Calculated properties

GGA-PBEsol run on Ge3MnRu4 (No. 139) finished: lattice constant a = 4.221 Å, lattice constant c = 11.93 Å, density = 10.58 g/cm³, mean distance to the nearest neighbour = 2.562 Å
GW (G₀W₀@r2SCAN) run on Pb4SnS5 (R-3m) finished: computed band gap = 0.4 eV; vs measured: Pb0.8Sn0.2S (alloy, Pnma): band gap = 1.22 eV (295 K, diffuse reflectance)
GGA-PBEsol run on AlF6InPb (No. 149) finished: volume = 18 Å³ per atom
GGA-PBEsol run on GdLa6Se8 (No. 225), (001) in-plane biaxial strain of -1.2% finished: volume = 28 Å³ per atom
MGGAC run on ordered LaScHf0.5Zr0.5Pt2 (No. 21), +6.75% shear deformation between [100] and [001] finished: density of states within about 0.2 eV of the Fermi level = 0.914 states/eV per atom
HSE run on CsO2Y (No. 194) finished: volume = 21 Å³ per atom
GGA-PBEsol run on B3InN2P2 (No. 6) finished: density of states within about 0.2 eV of the Fermi level = 0.167 states/eV per atom
r²SCAN run on Mn8Sn (No. 139), -1% strain applied along the [001] axis finished: mean transverse strain = 0.376 %
r2SCAN+rVV10 run on BaO4PtTl2 (No. 119) (remark: doubtful: a missing or small moment may come from starting with too little spin, or none) finished: density of states within about 0.2 eV of the Fermi level = 1.171 states/eV per atom
PBEsol+DMFT run on Fe3Co2Al3 (R3m), at 6 GPa finished: computed band gap = 0.0 eV
HSE run on Sn2Pb3STe4 (C2/m) finished: computed smallest direct gap = 0.692 eV
rev-vdW-DF2 run on Ga2TeSe (P-3m1), P-3m1 order with 17% unlike pairs finished: volume = 28 Å³ per atom
BLYP run on CFeLaN (No. 129), 10 GPa finished: density of states within about 0.2 eV of the Fermi level = 0.372 states/eV per atom
r²SCAN run on FeMnPdRh (No. 119), 9 GPa (remark: doubtful: it relaxed to a cell whose proportions differ from the given one's by over 8%) finished: magnetic moment = 0.1 μB per atom
GGA-PBEsol run on Co4Al3Si (P4/mmm), at 5 GPa finished: lattice constant a = 2.774 Å, lattice constant c = 11.21 Å, density = 6.636 g/cm³, mean distance to the nearest neighbour = 2.388 Å, shortest distance from Si to its first shell of neighbours = 2.348 Å, longest distance from Si to its first shell of neighbours = 2.348 Å
r²SCAN run on ordered Hf0.5Ti0.5NiGe2 (No. 99) finished: volume = 15 Å³ per atom
AM05 run on BaOsGeO6 (P312), +1.2% shear strain between [1-100] and [11-20] finished: computed band gap = 0.0 eV
DFT-LDA run on Cu4Rh3Ta3 (No. 156) finished: density of states within about 0.2 eV of the Fermi level = 1.023 states/eV per atom
MS-B86bl run on Ti6SiC2 (P-6) finished: density of states within about 0.2 eV of the Fermi level = 0.478 states/eV per atom
rVV10 run on CSe2 (P42/mnm), at 2 GPa finished: lowest optical phonon at the zone centre (negative if imaginary) = 47.79 cm⁻¹
r²SCAN run on CrCsO6S (No. 149), in the CsMoSO6 lattice finished: magnetic moment = 0.1 μB per atom
GGA-PBEsol run on Cr3Mn2Mo2Ru (No. 47) (remark: doubtful) finished: density of states within about 0.2 eV of the Fermi level = 1.049 states/eV per atom, spin polarisation near the Fermi level = 45.62 %, largest spin moment on one atom = 2.822 μB
r²SCAN run on RbTaP2O8 (C2/m), +1% uniaxial strain along [001] finished: volume = 16 Å³ per atom
r2SCAN+D3(BJ) run on Sr2ZrIrO6 (C2/m) finished: magnetic moment = 0.1 μB per atom